Computed values

Compound; Space group; System; Functional; Remark; Result; experiment
Ga5AlP4Sb2; Pmm2; -; PET-OMat-S (machine-learned potential); without LO-TO splitting; highest phonon wavenumber at q = 0 (without LO–TO splitting) 397 cm⁻¹; -
Li2ThGeSe4; P2/m; -; HSE06; -; E_form -1.28 eV per atom; -
La2LuNi2; Cmmm; -; PBEsol; -; E_form -0.23 eV per atom; -
HfZrN2O; I4mm; -; optB88-vdW+U; doubtful; hole effective mass m_h* harmonically averaged over directions 0.603 m_e; -
MgNb2Ni3; P4/mmm; +1.6% biaxial strain in the (001) plane, other dimensions held; PBEsol; without LO-TO splitting; highest phonon wavenumber at q = 0 (without LO–TO splitting) 268 cm⁻¹; -
ordered Mg0.75Cd0.25; Pm-3m; -; MS-B86bl; -; E_form -0.08 eV per atom; Mg3Cd (DO19, P63/mmc): formation enthalpy -22.6 kJ/mol
magnesium hafnium nitride (MgHfN2); I41/amd; [100] axis strained uniaxially by +1.2%; PBEsol; -; computed direct band gap 0.753 eV; -
intermetallic Ca4AgZn; P4/mmm; -; PET-OMat-S (machine-learned potential); -; "elastic stiffness c44 16.32 GPa; Poisson's ratio from the Hill-averaged bulk and shear moduli 0.258; isotropic aggregate V_P 3.796 km s⁻¹; transverse elastic wave velocity in the polycrystal 2.167 km s⁻¹; θ_D from elastic constants 228.7 K"; -
Rb2PoCl6; Fm-3m; -; PET-MAD-S 1.6 (machine-learned potential); -; "Hill-averaged shear modulus G_H 7.63 GPa; VRH Young's modulus 19.65 GPa; elastic stiffness c11 22.98 GPa; elastic stiffness c12 11.66 GPa; elastic stiffness c44 9.32 GPa; Poisson's ratio from the Hill-averaged bulk and shear moduli 0.288"; -
ordered Sr0.5Ca0.5LiP; P-3m1; -; r2SCAN; -; E_form -1.17 eV per atom; -
ordered Mg0.5Cd0.5Te0.5S0.5; Cm; -; r2SCAN; -; "average electronic part of the relative permittivity 5.473; polarization-averaged long-wavelength refractive index 2.340"; -
Sr2Zn4GaSnGe2; Amm2; -; r2SCAN; -; electronic DOS in a window of about ±0.2 eV centered on the Fermi energy 0.189 states/eV per atom; -
BaTi2N3; Immm; on the lattice of CaTi2N3; r2SCAN; -; "λ_ep 0.279; conduction-electron mean free path at 300 K 9.074 nm"; -
Ag2Te; P63/mmc; -; SG4; -; wavenumber of the lowest-lying optical phonon at the Brillouin zone centre (negative if imaginary) 15.75 cm⁻¹; -
Rb2AlF6; P-3m1; -; BEEF-vdW; -; electronic DOS in a window of about ±0.2 eV centered on the Fermi energy 1.704 states/eV per atom; -
Cu2GaBSe4; I-4; -; optB88-vdW; -; hole effective mass m_h* harmonically averaged over directions 0.393 m_e; -
tetragonal BaPbO3; I4/mcm; -; optPBE-vdW; -; mean atomic volume 16.5 A^3/atom; BaPbO3 (C2/m): volume 15.47 Å³/atom (diffraction)
B-Ta2O5; C2/c; at 6 GPa; PBEsol; -; mean atomic volume 11.4 A^3/atom; Ta2O5 (Pmmm) at ambient pressure: volume 12.73 Å³/atom (diffraction)
AlNb2Mo3; P2/m; -; SG4; -; electronic DOS in a window of about ±0.4 eV centered on the Fermi energy 0.833 states/eV per atom; -
LuMoO4I; C2/m; -; HSE06; -; average nearest-neighbor distance at the 2-coordinate I site 3.092 Å; -
molybdenum phosphide (MoP2); Cmc21; -1% isotropic strain within the (100) plane; PBEsol; -; "electronic DOS in a window of about ±0.2 eV centered on the Fermi energy 0.172 states/eV per atom; elastic strain energy 3.881 meV atom⁻¹; average in-plane stress (tensile positive) -4.381 GPa"; -
ordered Cs0.5Rb0.5H; R3m; -; B3LYP; -; mean atomic volume 31.1 A^3/atom; -
lanthanum yttrium bismuth antimonide (La4Y4Bi3Sb); I4mm; -; PET-MAD-S 1.6 (machine-learned potential); -; mean atomic volume 32.0 A^3/atom; -
intermetallic MgTaNi2; Fm-3m; -; PBEsol; -; mean atomic volume 13.6 A^3/atom; -
Sc2VZn; P4/mmm; on the lattice of Sc2NbZn; LDA; -; electronic DOS in a window of about ±0.2 eV centered on the Fermi energy 1.314 states/eV per atom; -
Ca2La4CoNi3; Cm; -; r2SCAN+SOC; -; mean atomic volume 26.5 A^3/atom; -
KNaLiP; R3m; -; PBEsol; doubtful: the gap is so narrow that the bands may be crossed or inverted; computed direct band gap 0.147 eV; -
KN3; R-3m; +2.25% shear strain between [1-100] and [11-20]; r2SCAN+D3(BJ)-ATM; -; "elastic strain energy 0.146 meV atom⁻¹; shear stress component 0.105 GPa"; -
intermetallic TiCu5; Cmmm; -; MACE-MPA-0 (machine-learned potential); -; "Hill-averaged shear modulus G_H 42.09 GPa; VRH Young's modulus 113.8 GPa; Poisson's ratio from the Hill-averaged bulk and shear moduli 0.351; isotropic aggregate V_P 4.832 km s⁻¹; transverse elastic wave velocity in the polycrystal 2.312 km s⁻¹; θ_D from elastic constants 330.5 K"; -
lanthanum oxide (La4O); Pm-3m; -2.4% isotropic strain within the (110) plane; HISS; -; wavenumber of the lowest-lying optical phonon at the Brillouin zone centre (negative if imaginary) 69.72 cm⁻¹; -
VMo3N4; P-6m2; +2.4% shear strain between [0001] and [1-100]; r2SCAN+SOC; -; computed band gap 0.00 eV; -
iridium nickel silicide (IrNiSi2); Pmc21; -; r2SCAN+SOC; -; mean atomic volume 13.1 A^3/atom; -